Computed values

According to DFT-PBEsol, intermetallic Co2Sn3 (C2/m, monoclinic) has a mean atomic volume of 18.5 Å³/atom. According to DFT (r2SCAN), intermetallic Ba2RhAu (R3m, rhombohedral) (remark: doubtful) has a mean atomic volume of 38.9 Å³/atom. According to DFT (r2SCAN), Hf4Zn2Cd5 (P2/m) has a mean atomic volume of 19.8 Å³/atom. According to B3LYP, magnesium mercury telluride (MgHg2Te3) (Cc, monoclinic) has a mean atomic volume of 36.7 Å³/atom. According to r2SCAN+rVV10, SnPtS3Te (P3m1) (-0.8% uniaxial strain along [11-20]) has a mean atomic volume of 22.9 Å³/atom. According to TM, zirconium tantalum nitride (ZrTaN2) (Pmma, orthorhombic) has a mean atomic volume of 11.2 Å³/atom. According to hybrid DFT (HSE06), W2Mo2NbCrC6 (Cm) (-1.2% biaxial strain in the (001) plane) has a mean atomic volume of 9.9 Å³/atom. According to DFT-PBEsol, SrLa2Pd9 (R-3m) has a mean atomic volume of 18.7 Å³/atom. At the DFT-PBEsol level, mercury tin sulfide (Hg3SnS4) (Pm-3m, cubic) shows a mean atomic volume of 21.0 Å³/atom. According to DFT-PBEsol, Ca2CuAgCoO2S2 (I-4m2, tetragonal) has a mean atomic volume of 14.4 Å³/atom. Experimentally, LaP2 (Cc) has a volume of 22.77 Å³/atom (diffraction). At the HSEsol level, lanthanum diphosphide (Fm-3m, cubic) shows a mean atomic volume of 25.4 Å³/atom. At the rev-vdW-DF2 level, O (C2/m) (at 3 GPa) shows a mean atomic volume of 10.3 Å³/atom. According to SOGGA, TaAs2 (C2/m) (+1.5% uniaxial strain along [010]) has a mean atomic volume of 17.6 Å³/atom. At the DFT (r2SCAN) level, sodium cadmium fluoride (NaCdF3) (R3c, rhombohedral) shows a mean atomic volume of 14.2 Å³/atom. According to PET-OMat-S (machine-learned potential), Cs3RbOI2 (Immm) (-1% biaxial strain in the (001) plane) has a mean atomic volume of 46.8 Å³/atom. According to DFT (r2SCAN), lanthanum bismuth selenide (La3BiSe2) (P-3m1, trigonal) (at 1.5 GPa) has a mean atomic volume of 30.4 Å³/atom.